Computed values

1. orthorhombic RuNbO4 [#65]: DFT-PBE atomic volume 11 A^3/atom
2. HfZrTi2O8 [C222], -1.6% uniaxial strain along [001]: DFT-PBEsol atomic volume 13 A^3/atom
3. cadmium telluride (CdTe), +2% equibiaxial strain in (111): DFT-PBEsol atomic volume 35 A^3/atom [expt.: unstrained CdTe (F-43m): volume 34.01 Å³/atom (diffraction)]
4. monoclinic CuGaCl4 [#12]: rev-vdW-DF2 atomic volume 21 A^3/atom [expt.: CuGaCl4 (P-42c): volume 24.90 Å³/atom (288 K, diffraction)]